Calculated properties

crystal, space group, system, theory, remark, result, measured
bare W(110), -, "Cl atom (bonded to 3 W of the surface; one of 2 alike) of reacted MoOCl4 (split into Cl2Mo (on W), O (on W) and 2 × Cl (on W)), coverage 0.88 per nm²", RPBE ΔSCF on r2SCAN+rVV10 geometries, "its lab check passed, but had no case like this; other products may be lower", "Cl 2p3/2 BE (vs. E_F, one-point calibration to experiment) 199.50 eV", -
F on O's site in amorphous InGaZnO4 of low density (5.53 g/cm³), -, "at an O site originally bonded to Ga at 1.87 Å, In at 2.11 Å, In at 2.24 Å, In at 2.42 Å, Fermi level at the conduction band minimum, against ½F2 and ½O2", DD-PBE0, a learned potential made the glass; not checked against measurements; one site in one model; includes a lasting rearrangement of the glass, E_f (q = +1) -0.40 eV; E_f (q = -1) 0.59 eV, -
gas-phase dissociative electron attachment e⁻ + Sb(NMe2)3 → Sb(NMe2)2 + NMe2⁻, -, -, r2SCAN-D4//ωB97X-D3(BJ), not checked against measurements, thermochemical threshold at 0 K 1.67 eV, -
surface-hydroxylated α-Al2O3(0001) with bridge-bonded OH at an areal density of 15.3 nm⁻², -, "band of the bend of OH bonded to two Al (one mode per cell) at the reacting site after the step O-HfCl3* + H2O → O-HfCl2(OH)* + HCl (earlier: HfCl4 binds at O-H and loses Cl as HCl), 1.4 nm² supercell", r2SCAN+rVV10, not checked against measurements; the product may have lower forms, per-cell infrared absorption intensity for light polarized normal to the surface 15 km/mol, -
2×1-reconstructed clean Si(001), -, "reaction GeH4(g) → GeH3* + H* (dissociative adsorption) at neighbouring atoms of two dimers in one row (bare Ge and bare Ge), surface cell area 2.36 nm²", HSE06-D3(BJ)//r2SCAN+rVV10, "not checked against measurements; a state with two lone dangling bonds may have a lower, spin-polarized form", "reaction energy with the separated reactants as the zero of energy, to the product -1.68 eV", -
"H-terminated Si(100)-(2×1), one H per surface dimer atom", -, "reaction Si-H* + Hf(MeCp)2Me2 → Si-Me* + HfH(MeCp)2Me (Hf(MeCp)2Me2 = dimethylbis(methylcyclopentadienyl)hafnium), 1.18 nm² surface unit cell", rev-vdW-DF2//r2SCAN+rVV10, r2SCAN+rVV10 missed its lab check on barriers, ΔE‡ relative to the separated reactants 0.52 eV, -
zincblende SiC, -, "In incorporated on the Si sublattice, defects of charge -1, ignoring scattering from mobile carriers", r2SCAN + T-matrix and Boltzmann transport, "this method missed its lab check on dopants that give free carriers; the defect's scattering is probably a little low; may not be converged in the phonon mesh; rough, as it's largely extrapolated to long waves", phononic thermal conductivity at room temperature with 1 × 10²¹ defects per cubic centimetre 72.5 W m-1 K-1, -
amorphous Ga-Zn oxide (Ga:Zn = 2:1), -, "O atom (bonded to 1 Ga and 2 Zn; 3.52 Å from the defect) at an O vacancy holding one H (charge -1; as H on metal; the missing O was bonded to 2 Ga and 2 Zn; nearest metals Ga at 1.1 Å, Ga at 1.7 Å, Zn at 2.5 Å, Ga at 3.2 Å and Zn at 3.4 Å)", LAK on r2SCAN geometries, "such values missed their lab check; a learned potential made the glass; metals trap two of the electrons, and in HSE06 such forms are almost never as stable as charge +1; includes a lasting rearrangement of the glass; the sign means little, as η is near 1", nuclear quadrupole coupling constant C_Q of ¹⁷O 2.67 MHz, -
N_Ti defect at a depth of 0.6 Å in Si/Ti-terminated C54-TiSi2(131), -, "a < b < c setting, N relaxes off-site", r2SCAN+rVV10 on rescaled rev-vdW-DF2 geometries, "the same calculation in rev-vdW-DF2 missed its lab check on pure metals; metastable, as the impurity lies lower away from the site", "ΔE_sub (N from NH3(g) − 3/2 H2(g), Ti to Ti(s)) 2.93 eV; E_segr from a like site at 4.6 Å depth to this site (negative if exothermic) -1.60 eV", -
gas-phase reaction cyclo[C(CH3)(SiI3)CHCHCHCH] → cyclo[CHCHCHCHCI(CH3)] + SiI2, -, -, CCSD(T)//PBE0-D3(BJ), not checked against measurements, reaction enthalpy at 298 K 270.2 kJ mol⁻¹, -
Ta, #229, "interstitial F, HF/H2 atmosphere at 1 bar per gas, in the absence of compound formation", r2SCAN, not checked against measurements, base-10 logarithm of the solid solubility of fluorine at 100 °C in atoms per matrix atom -16.2; base-10 logarithm of the solid solubility of fluorine at 400 °C in atoms per matrix atom -10.7; base-10 logarithm of the solid solubility of fluorine at 800 °C in atoms per matrix atom -8.1, -
Pt3 Tl2, #194, crystal structure from r2SCAN, r2SCAN + spin-orbit coupling + Boltzmann transport with a constant relaxation time, the same calculation in r2SCAN missed its lab check on Hall coefficients for a constant mean free path; the mean Hall coefficient's sign depends on the scattering that is assumed, "initial slope dρ_H/dB of the ordinary Hall resistivity for B ∥ a at 295 K (negative if electron-like) -56.2 ×10⁻¹⁰ m³/C; initial slope dρ_H/dB of the ordinary Hall resistivity at 295 K for B ∥ c (negative if electron-like) 28.3 ×10⁻¹⁰ m³/C; ordinary Hall coefficient R_0 in the weak-field limit at 295 K, averaged over directions (negative for electron-like carriers) -28.0 ×10⁻¹⁰ m³/C", -
one Ir atom on defect-free freestanding single-layer InSe, -, transition state for permeation through the layer, r2SCAN+rVV10, -, E_def of the sheet 2.00 eV, -
Mg1 O1, -, "P incorporated on the O sublattice, spin-polarized, total moment 1 μB at charge state +2 and 2 μB at charge state +1", HISS, one charge is never the lowest (negative U); a lower electronic state was found; such values missed their lab check, "classical (Franck-Condon) emission energy for radiative electron capture at charge +2 1.86 eV; vertical defect-to-conduction-band transition energy, initial charge +1 7.53 eV; vertical emission energy for radiative capture of a hole by the defect in charge state +1 0.28 eV; vertical optical ionization energy, hole to the valence band, initial charge state +2 5.95 eV", -
amorphous In-Ga-Zn-O (In:Ga:Zn = 1:2:1), -, "In atom (neighbours O at 2.16, 2.20, 2.21, 2.24, 2.32 and 2.34 Å; nearest metal Ga at 3.06 Å; 2.68 Å from the defect) at an O vacancy holding one H (charge 0; as H on metal; the missing O was bonded to 1 In and 2 Ga; nearest metals In at 1.7 Å, Ga at 1.8 Å, In at 2.7 Å, Ga at 2.8 Å and Ga at 3.3 Å)", HSE06 on r2SCAN geometries, a learned potential made the glass; it may ionize in a larger cell; this form is never the stable one in HSE06, local s spin magnetization inside the PAW sphere 0.005 electrons; p spin population ρ_p inside the atom's PAW sphere 0.000 electrons; d-orbital spin population in the atom's PAW sphere 0.000 electrons, -
wurtzite ZnO:Na (4.17% of cation sites) with compensating O vacancies (2.08% of O sites), -, "zero pressure, one Zn46Na2O47 SQS", LDA, not checked against measurements, electromechanical coupling coefficient k_t² 8.3 %, -
decomposition of surface-bound SiHF to surface-bound SiF and hydrogen adatom on Rh(111), -, -, RPBE//rev-vdW-DF2, the saddle is mainly another motion than the bond's breaking, "E_TS − E_IS, with the adsorbed reactant as initial state 0.01 eV", -
pristine Si-terminated (001) surface of MnP-type PdSi, -, "termination whose next layer down is (Pd) at a depth of 0.73 Å, minimal surface unit cell", r2SCAN, not checked against measurements, fraction of electron reflection that is interband 0.12, -
Ga1 P1, -, "Sn incorporated on the P sublattice, q = -1, defect density 1×10²⁰ cm⁻³, without phonon-carrier scattering", HSE06 (partly with r2SCAN force constants) + T-matrix and Boltzmann transport, the same calculation in r2SCAN missed its lab check on dopants that give free carriers; the defect's scattering is probably a little low, lattice thermal conductivity κ_L at room temperature including only the force-constant perturbation of the defect 74.7 W m-1 K-1, -
(11-20)-oriented 180° domain wall in AlP with the wurtzite structure, -, "inversion domain boundary of armchair type, +3% equibiaxial strain ⊥ c", HSE06 on r2SCAN+rVV10 geometries, not checked against measurements; small changes of the gap are unreliable, "computed VBM–CBM gap (of a single domain, on the supercell's k-mesh) 2.51 eV; computed VBM–CBM gap (with the walls, on the supercell's k-mesh) 2.43 eV; valence-band offset relative to a single domain 0.08 eV; conduction band offset relative to a single domain -0.01 eV", -
non-crystalline SiC hydrogenated to 42 at.% H (cell formula Si40C44H60), -, "reaction Si-CH3 + NH3 → Si-NH2 + CH4 of one molecule with one Si-CH3 bond, at one 1.85 Å bond chosen for a low-lying TS, where the attacked Si has 4 C neighbors and the leaving C has 3 H and 1 Si, at 105°, 111° and 116° to the bond", r2SCAN on r2SCAN+rVV10 geometries, "barely checked against measurements; the glass is a bond-switching model; probably about 0.2 eV too low, to judge by coupled cluster on molecules", ΔE‡ (relative to the separated gas molecule and glass) 2.08 eV; E_act with respect to the molecule's most favorable state next to the bond 2.03 eV, -
gas-phase dissociation RhCp(CO)(CNMe)⁺ → RhCp(CNMe) + CO⁺, -, CNMe: methyl isocyanide, ωB97M-V//ωB97X-D3(BJ), not checked against measurements; a ground state's spin is unsure, ΔE_diss(0 K) 10.00 eV, -
an extra Ca atom in amorphous SiO2, -, Fermi level at mid-gap, HSE06 on r2SCAN geometries, not checked against measurements; a learned potential made the glass, preferred charge state 2 e, -
InGaZnO4 (R3m) with Sb on 6.25% of the Ga sites (7.7×10²⁰ cm⁻³), -, "crystal with Ga and Zn in separate layers, periodic array of neutral dopants, at the undoped r2SCAN lattice, no spin-orbit coupling", TASK on r2SCAN geometries, not checked against measurements, "computed undoped host band gap 2.672 eV; computed bandgap from the top of the filled bands to the bottom of the empty bands in the doped cell, on the sampled k-mesh 1.181 eV", -
isolated Cu adatom on Ru(0001) with 25% Ge in the top layer, -, -, transition-state theory on PBEsol, not checked against measurements; the added element's arrangement is assumed, jump rate per path along the easiest diffusion direction at 25 °C 1e+08 s⁻¹; jump rate per path along the easiest diffusion direction at 100 °C 7.2e+08 s⁻¹; jump rate per path along the easiest diffusion direction at 250 °C 6.7e+09 s⁻¹; jump rate per path along the easiest diffusion direction at 400 °C 2.3e+10 s⁻¹, -
the gas-phase reaction AsH2(SH) → AsH + H2S, -, -, transition-state theory on ωB97M-V//PBE0-D3(BJ), not checked against measurements; the products need a change of spin, lg(k∞/s⁻¹) at T = 200 °C -8.4; lg(k∞/s⁻¹) at T = 300 °C -4.6; lg(k∞/s⁻¹) at T = 400 °C -1.8, -
amorphous In-Ga-Zn oxide (In:Ga:Zn = 4:2:3), -, "In atom (with a share of the trapped electrons; neighbours O at 2.06, 2.21 and 2.24 Å; nearest metal In at 2.84 Å; 4.22 Å from the defect) at interstitial H (charge -1; as a hydroxyl; nearest metals Zn at 2.4 Å, In at 2.6 Å, In at 2.6 Å, In at 3.0 Å and In at 3.0 Å)", LAK on r2SCAN geometries, "such values missed their lab check, which had only other elements; a learned potential made the glass; it may ionize in a larger cell; metals trap two of the electrons, and in HSE06 such forms are almost never as stable as charge +1; includes a lasting rearrangement of the glass", ¹¹⁵In nuclear quadrupole coupling constant (C_Q) -391 MHz; EFG asymmetry parameter η 0.69, -
rutile TiO2, #136, interstitial H, DD-RSH-CAM, not checked against measurements, "zero-phonon line for hole capture in charge state 0 3.40 eV; Franck–Condon relaxation energy on hole trapping by the 0 charge state 0.94 eV; mean phonon energy E_ph for capture of a hole by the 0 charge state 83 meV; Huang–Rhys factor S (lower bound, hole capture, q = 0) 11.4; ΔE_b (classical, nonradiative hole capture, q = 0) 1.61 eV; emission peak energy for radiative hole capture in charge state 0 2.46 eV", -
gaseous SiO(OH)⁻, -, "singlet, anion of: hydroxooxosilicon", ωB97X-D3(BJ), -, Si partial atomic charge (Hirshfeld) -0.08 e; Hirshfeld partial charge on the terminal oxygen bound to the central silicon -0.63 e; Hirshfeld charge on the OH ligand -0.29 e, -
an isolated pair of neutral Nb and Os atoms, -, "lowest electronic state found, spin-unrestricted", scalar-relativistic r2SCAN, -, spin-squared expectation value ⟨S²⟩ at 0.8 Å 3.75; spin-squared expectation value ⟨S²⟩ at 0.9 Å 0.82; spin-squared expectation value ⟨S²⟩ at 1 Å 0.78; spin-squared expectation value ⟨S²⟩ at 1.1 Å 0.78; spin-squared expectation value ⟨S²⟩ at 1.2 Å 0.75; spin-squared expectation value ⟨S²⟩ at 1.3 Å 0.75, -
"lone Ir ad-atom directly on GaN(10-10), with no layer in between", -, -, transition-state theory on PBEsol with r2SCAN+rVV10's prefactor, the same calculation in r2SCAN+rVV10 missed its lab check on barriers; assumes that the spin changes freely along the path, jump rate per path along the easiest diffusion direction at 25 °C 0.024 s⁻¹; jump rate per path along the easiest diffusion direction at 100 °C 18 s⁻¹; jump rate per path along the easiest diffusion direction at 250 °C 32000 s⁻¹; jump rate per path along the easiest diffusion direction at 400 °C 2.1e+06 s⁻¹, -
In5 Ir1 La1, #123, -, r2SCAN, -, cell length a 4.716 Å; unit cell dimension c 7.626 Å, "a = 4.69 Å (single crystal, single-crystal X-ray diffraction)"